First-principles data

compound  symmetry  method  bulk modulus [GPa]  experiment
CuMnO2  C2/m  revPBE  87  bulk modulus 116 GPa (monoclinic distorted delafossite, powder, synchrotron XRD in diamond anvil cell)
BaMn2P2  I4/mmm  BEEF-vdW  50  -
calcite-type iron carbonate  -  BLYP, under hydrostatic pressure  92  bulk modulus 117 GPa (calcite structure, powder, 300 K, high-pressure XRD)
AlB2-type magnesium diboride  P6/mmm  AM05  152  bulk modulus 143.9 GPa (ceramic, resonant ultrasound spectroscopy)
brucite (magnesium hydroxide)  -  r2SCAN meta-GGA  56  bulk modulus 46 GPa (Brillouin scattering)
α-titanium(III) oxide  -  DFT-LDA  251  bulk modulus 207.6 GPa (adiabatic)
NiCr2O4  Fd-3m  r²SCANh, Reuss's bound, as under hydrostatic pressure  189  NiCr2O4 (I41/amd): bulk modulus 183 GPa (powder, 300 K, synchrotron XRD in helium-loaded diamond-anvil cell)
lead chromate  P2_1/c  PBE+U  28  bulk modulus 57 GPa (powder, 295 K, X-ray diffraction in a diamond cell)